First-principles data

Q: What does GGA-PBEsol give for Na5LiF6 [C2/m] (ε_[100] = -0.5%, uniaxial) (remark: doubtful)?
A: The reciprocal of the direction-averaged inverse hole effective mass is 2.449 m₀.

Task: estimate the PBE+U result for Na3Fe3TeO8 [C2/m].
Answer: volume per atom 12.6 Å³/atom

Q: What does DFT-LDA give for In2GaSb3 [I-4m2]?
A: The lowest zone-centre optic mode frequency (negative when imaginary) is 38.71 cm-1.

Task: estimate the r2SCAN meta-GGA result for Sr2SeSO2 [R3m].
Answer: theoretical VBM–CBM gap 0.89 eV

Task: estimate the r2SCANh result for half-Heusler TiPtGe (ε_[001] = +0.8%, uniaxial).
Answer: theoretical VBM–CBM gap 1.61 eV

Task: estimate the r2SCAN meta-GGA result for LiBaGaP2 [I-4m2].
Answer: theoretical direct band gap 0.759 eV

Task: estimate the revPBE result for CrWN2 [P-6m2].
Answer: net magnetization 0.33 μB/atom

Task: estimate the GFN1-xTB (tight binding) result for WMo2S6 [Cm] ((001) in-plane biaxial strain of -1.5%).
Answer: theoretical VBM–CBM gap 1.47 eV

Task: estimate the GW (G0W0@PBE) result for TiSiO4 [Cmmm] (-2.25% axial strain along [100] at fixed cross-section).
Answer: theoretical VBM–CBM gap 2.75 eV

Q: What does GGA-PBEsol give for Al2TaNbO8 [Cm] (ε_[100] = +1%, uniaxial)?
A: The E_strained − E_unstrained is 0.609 meV per atom and the uniaxial stress (tension positive) is 1.753 GPa.

Task: estimate the GGA-PBEsol result for CrSb [P6_3/mmc] (at the lattice parameters of CrAs) (remark: doubtful).
Answer: net magnetization 0.94 μB/atom

Q: What does GFN1-xTB (tight binding) give for ZrSi5N8 [Pm] (at the lattice parameters of GeSi5N8) (remark: doubtful)?
A: The conduction-band effective mass is 5.81 m₀.

Q: What does GGA-PBEsol give for TaNb3S8 [P2/m] (+1.5% biaxial strain in the (001) plane, other dimensions held)?
A: The DOS within ~0.4 eV of EF is 0.557 states/eV per atom, the E_strained − E_unstrained is 5.443 meV per atom and the average in-plane stress (tensile positive) is 3.106 GPa.

Task: estimate the GFN1-xTB (tight binding) result for Pt [Fm-3m].
Answer: volume per atom 17.3 Å³/atom
Experiment gives it a volume of 15.09 Å³/atom (diffraction).

Task: estimate the GGA-PBEsol result for GaAl3N4 [P3m1] (-0.8% uniaxial strain along [0001]).
Answer: E_strained − E_unstrained 0.723 meV per atom and uniaxial stress (tension positive) -2.593 GPa

Task: estimate the HSE06 hybrid DFT result for PbAl2HfO6 [I-42m] (P = 10 GPa).
Answer: theoretical direct band gap 4.415 eV

Task: estimate the r2SCAN+SOC result for In4N2PSb [Cm] ((001) in-plane biaxial strain of -1%).
Answer: theoretical VBM–CBM gap 0.00 eV

Task: estimate the PBE+D3(BJ) result for In4Se3S [P3m1] ((0001) in-plane biaxial strain of +2%).
Answer: out-of-plane strain normal to (0001) -1.689 %

Task: estimate the GGA-PBE result for B1 ScS.
Answer: unit-cell parameter a 5.222 angstrom, theoretical density 3.593 g/cm3 and average distance from each atom to its closest neighbor 2.611 angstrom
Measurements on ScS (Fm-3m) find a = 5.19 Å (NaCl type, 298 K) and a density of 3.66 g/cm³ (x-ray).

Q: What does GGA-PBE give for B2SbAs [P-4m2]?
A: The theoretical direct band gap is 0.915 eV.

Task: estimate the MACE-MPA-0 (machine-learned potential) result for GaScO3 [I4/mcm].
Answer: lowest zone-centre optic mode frequency (negative when imaginary) -356.0 cm-1

Q: What does GGA-PBEsol give for MgCd3Zn4O8 [P3m1]?
A: The ΔEf is -1.43 eV per atom.

Q: What does GGA-PBE give for Sb2Al2P3As [Amm2]?
A: The volume per atom is 25.6 Å³/atom.

Q: What does SevenNet-l3i5 (machine-learned potential) give for BaSr2Ti3O9 [P-3m1]?
A: The B0 is 164 GPa.